Computed values

Formula  Symmetry  Case  lab value  Theory  Remark  Result
monoclinic RbGeH3 (rubidium germyl)  P2_1/m  -  -  r2SCAN+rVV10  -  magnetic moment 0.00 μ_B/atom
monoclinic Li2Ni3GeO6  P2/m  -  -  r2SCAN+U  -  computed bandgap energy 2.53 eV
CsFeF4  P-62m  -  -  r2SCAN  -  magnetic moment 0.00 μ_B/atom
Li3TaO4  Pmn21  -  -  G0W0@r2SCAN, before the exciton  -  computed Eg (G0W0, no excitonic correction) 8.00 eV
NiMnS2  P-3m1  transition: Curie  -  r2SCAN disordered spins, mean field  -  mean-field estimate of the Curie point from a disordered-spin calculation 888 K
tetragonal NaRuSn4  I4/mcm  -  -  r2SCAN  -  shear modulus 40 GPa; Young's modulus 93 GPa
hexagonal Ti7Nb2  P-62m  -  -  r2SCAN  -  density ρ 5.55 g/cm^3; cohesive energy 5.03 eV atom⁻¹
orthorhombic Ba3V4O12  Cmm2  -  -  r2SCAN+U  -  density ρ 5.31 g/cm^3; ΔE vs. competing phases 178 meV per atom
tetragonal YBi2Cu2O4Se2  I4/mmm  -  -  r2SCAN+rVV10  -  density ρ 7.80 g/cm^3; ΔE vs. competing phases -62 meV per atom; cohesive energy 4.72 eV atom⁻¹; Fermi-level density of states 0.20 per eV per atom
W4NiB4H  Immm  -  -  r2SCAN  -  volume 9.5 A^3/atom
orthorhombic TlVCl3  Pnma  -  -  r2SCAN+U+rVV10  -  maximum magnetic moment on an individual atom 2.42 μB; μ0M 0.00 T; energy gain of the FM state over the most stable alternative spin configuration -110 meV per magnetic atom
MnFeRh2  Fm-3m  -  -  r2SCAN  -  density ρ 9.55 g/cm^3; ΔE vs. competing phases -6 meV per atom; cohesive energy 5.06 eV atom⁻¹; Fermi-level density of states 0.29 per eV per atom
monoclinic Ra(IO3)2  C2/c  -  -  PBE  -  volume 20.9 A^3/atom
orthorhombic YIr2B2  Fddd  -  -  r2SCAN  -  shear modulus 53 GPa; Young's modulus 146 GPa
orthorhombic Ta4MnB5  Cmcm  -  -  r2SCAN  the magnetic order is undecided  maximum magnetic moment on an individual atom 2.41 μB; μ0M 0.25 T; abs((N_↑ − N_↓)/(N_↑ + N_↓)) at EF 5 %; energy gain of the FM state over the most stable alternative spin configuration 2 meV per magnetic atom
rhombohedral GdBiI6  R-3  -  -  r2SCAN+rVV10  -  volume 41.5 A^3/atom
manganese metatitanate-II  -  -  -  r2SCAN+U  -  magnetic moment 0.00 μ_B/atom
trigonal Ni2MnS2  P-3m1  -  -  r2SCAN+rVV10  -  density ρ 5.71 g/cm^3; ΔE vs. competing phases 159 meV per atom; cohesive energy 4.39 eV atom⁻¹; Fermi-level density of states 0.54 per eV per atom
TiBeC  P63/mmc  -  -  r2SCAN  -  density ρ 4.42 g/cm^3; ΔE vs. competing phases 57 meV per atom; cohesive energy 5.99 eV atom⁻¹; Fermi-level density of states 0.15 per eV per atom
Ba2ZnO3  Cmcm  -  Ba2ZnO3 (C2/c): volume = 17.36 Å³/atom (diffraction)  r2SCAN  -  volume 18.1 A^3/atom
tetragonal Li2ZnTiO4  I-42m  -  -  HSE06  -  ΔEf -2.42 eV atom⁻¹
Nb3SiTe6  Pc  -  -  r2SCAN+rVV10  the magnetic order is undecided  maximum magnetic moment on an individual atom 0.13 μB; μ0M 0.01 T; abs((N_↑ − N_↓)/(N_↑ + N_↓)) at EF 8 %; energy gain of the FM state over the most stable alternative spin configuration 1 meV per magnetic atom
paraelectric hexagonal yttrium manganate  P6_3/mmc  -  YMnO3 (hexagonal, P63cm): saturation moment per atom = 0.04 μB (in a saturating field, average per Mn over oxygen-deficient strained film on Al2O3 with coexisting ferromagnetic and antiferromagnetic regions, SQUID magnetometry)  r2SCAN  -  magnetic moment 0.00 μ_B/atom
monoclinic BPO4 (boron orthophosphate)  Pc  -  BPO4 (P3121): volume = 9.48 Å³/atom (diffraction)  HSE06  -  volume 10.6 A^3/atom